DFT results

## kesterite-type Cu$_2$ZnSnSe$_4$, +0.75% equibiaxial strain in (110)
DFT-HSE06 results
calculated minimum direct band gap: 0.763 eV
experiment: unstrained Cu2ZnSnSe4 (tetragonal, I-4): band gap 1.0 eV

## BaPt3Cu2 in P6/mmm
HSEsol results
stiffness matrix element C33: 254.8 GPa
stiffness matrix element C44: 61.01 GPa
Poisson's ratio (Voigt–Reuss–Hill average): 0.297
longitudinal wave speed c$_L$ in a polycrystal: 4.198 km/s
S-wave velocity of the polycrystalline material: 2.257 km/s
elastic Debye temperature θ$_D$: 288.6 K

## 1T-PdSe$_2$ in P$\bar{3}$m1, +2% axial strain in the [1$\bar{1}$00] direction
HSEsol results
calculated energy band gap: 0.00 eV
experiment: unstrained PdSe2 (layered pentagonal, Pbca): band gap 0.5 eV (optical transmission and reflection)

## HfZr$_2$S$_6$ in P$\bar{3}$m1
LAK results
electron effective mass m*: 0.61 m_0

## C8H18N2Te4 in C2/m, -1.5% biaxial strain in the (100) plane
r2SCAN+D3(BJ) results
a-axis lattice constant: 16.29 angstrom
unit-cell edge length b: 7.366 angstrom
unit cell dimension c: 7.297 angstrom
ρ: 2.481 g/cm³
average nearest-neighbor distance: 1.229 angstrom
minimum first-shell distance around H: 1.055 angstrom

## GeH$_2$F$_2$ in C2/m
rVV10 results
volume: 13.7 Å^3/atom

## Mo3Si4C7 in R3m
DFT-PBEsol results
remark: doubtful: the average over energy may be far from the value at the Fermi level itself, and can even change the other way
electronic DOS in a window of about ±0.4 eV centered on the Fermi energy: 0.356 states/eV per atom

## CuAlSSe in I2$_1$2$_1$2$_1$, under biaxial strain of +3% in the (010) plane, other dimensions fixed
DFT-PBEsol results
half-trace of the in-plane stress tensor (compression negative): 4.613 GPa

## MgSnF$_6$ in P312
WC results
remark: doubtful
harmonic mean of the directional hole effective masses: 4.034 m_0

## MgVF6 in C2/m, +2% biaxial strain in the (100) plane
DFT-HSE06 results
maximum site-projected spin moment: 0.823 μ_B
E$_{strain}$: 2.365 meV/atom
half-trace of the in-plane stress tensor (compression negative): 1.445 GPa

## PtNi$_2$In in I$\bar{4}$m2
MS-PBEl results
volume: 13.9 Å^3/atom

## Ge$_6$SnSi$_3$C$_6$ in Pm, +1% equibiaxial strain in (001)
DFT-r2SCAN results
electron effective mass m*: 0.32 m_0